{"formula": "8H-SiC", "xc": "HSE06@PBE", "computed band gap E_g [eV]": 2.7, "measured": "band gap 2.86 eV (8H, indirect, exciton gap)"}
{"formula": "AlB2-type WB2", "sg": "P6/mmm", "xc": "PBE", "theoretical density [g/cc]": 12.85, "mean nearest-neighbour (NN) spacing [Å]": 1.970, "length of lattice vector a [Å]": 3.021, "unit-cell parameter c [Å]": 3.361, "mean W-site bond distance (CN = 12) [Å]": 2.422, "measured": "a = 3.02, c = 3.05 Å (diffraction); WB2 (hexagonal): density 12.75 g/cm³"}
{"formula": "trigonal ordered InTe0.5Se0.5", "sg": "P3m1, no. 156", "xc": "PET-OMAD-S+D3(BJ) (machine-learned potential)", "formation energy per atom [eV/atom]": -0.3}
{"formula": "HgTe", "sg": "F-43m", "xc": "r2SCAN", "bulk modulus [GPa]": 40, "measured": "bulk modulus 42.3 GPa"}
{"formula": "monoclinic Pt3Ge", "sg": "C2/m, no. 12", "case": "at 6 GPa", "xc": "PBEsol", "length of lattice vector a [Å]": 7.739, "lattice constant b [Å]": 7.739, "unit-cell parameter c [Å]": 5.440, "theoretical density [g/cc]": 18.64, "mean nearest-neighbour (NN) spacing [Å]": 2.482, "minimum distance from Ge to its nearest neighbors [Å]": 2.436}
{"formula": "LiMgPdSn", "sg": "F-43m", "xc": "PET-OMat-S (machine-learned potential)", "lowest zone-centre optic mode frequency (negative when imaginary) [cm⁻¹]": 122.3}
{"formula": "zinc-blende Si0.5Ge0.5", "sg": "F-43m, no. 216", "xc": "PET-OMAD-S (machine-learned potential)", "mean atomic volume [Å³ per atom]": 21}
{"formula": "orthorhombic Li2CoNiO4", "sg": "Imma, no. 74", "case": "started as Imma (form 1)", "xc": "PBEsol", "mean atomic volume [Å³ per atom]": 8}
{"formula": "chalcopyrite AgInS2", "sg": "I-42d, no. 122", "xc": "optB88-vdW", "mean atomic volume [Å³ per atom]": 25, "measured": "volume 24.16 Å³/atom (diffraction)"}
{"formula": "As2Se3", "case": "ultrathin sheet, +2.4% uniaxial strain in its plane, at right angles to a shortest lattice vector", "xc": "PBE", "strain energy [meV per atom]": 1.031, "2D uniaxial stress σ (positive in tension) [N/m]": 0.402}
{"formula": "monoclinic Ir2PtNiAl4", "sg": "Pm, no. 6", "xc": "SevenNet-0 (machine-learned potential)", "formation energy per atom [eV/atom]": -0.9}
{"formula": "orthorhombic Ag5InSn2", "sg": "Pmm2, no. 25", "case": "at 1 GPa", "xc": "PBE+D3(BJ)", "computed band gap E_g [eV]": 0.0}